DFT results

* NaInO2 (sodium indate) (R-3m, rhombohedral): r2SCAN0 E_form -1.88 eV per atom
* Ca2AlNbO6 (P21/c): HSE E_form -3.10 eV per atom
* antifluorite dimagnesium stannide: r2SCAN+rVV10, corrected for spin-orbit coupling E_form -0.26 eV per atom [observed: formation enthalpy = -78.4 kJ/mol]
* SmPd2Al3 (P6/mmm): OFR2 E_form -0.87 eV per atom
* CdI2-type stannic selenide: vdW-DF3-opt2 E_form -0.33 eV per atom [observed: formation enthalpy = -124.7 kJ/mol, or -0.4308 eV/atom (298 K)]
* hashemite (barium chromate(VI)): vdW-DF3-opt2 E_form -2.62 eV per atom [observed: formation enthalpy = -1446 kJ/mol, or -2.498 eV per atom]
* Nd2Te3 (dineodymium tritelluride) (Pnma, orthorhombic): revTPSS E_form -1.55 eV per atom [observed: Nd2Te3 (phase not stated): formation enthalpy = -190 kcal/mol, or -1.65 eV/atom (298 K)]
* B2 thallous chloride: BEEF-vdW E_form -1.15 eV per atom [observed: formation enthalpy = -1.06 eV/atom (cubic, 298 K)]
* Pb4B2O10S (P21/c, monoclinic): GGA-PBEsol E_form -1.70 eV per atom
* Pb2Pd (I4/mcm, tetragonal): r2SCANh E_form -0.26 eV per atom
* K2Au2SnS4 (P-1): vdW-DF3-opt2 E_form -0.71 eV per atom
* C40 chromium disilicide (P6222, hexagonal): r2SCAN+rVV10 E_form -0.28 eV per atom [observed: formation enthalpy = -100.5 kJ/mol, or -0.3472 eV/atom (hexagonal, 298 K)]
* PrB6 (Pm-3m): GGA-PBEsol E_form -0.48 eV per atom
* LuNiSi3 (Cmmm): rev-vdW-DF2 E_form -0.66 eV per atom
* YbB6 (ytterbium hexaboride) (Pm-3m, cubic): vdW-DF3-opt2 E_form -0.41 eV per atom
* NaGe3P3 (Pmc21, orthorhombic): HSE06+D3 E_form -0.20 eV per atom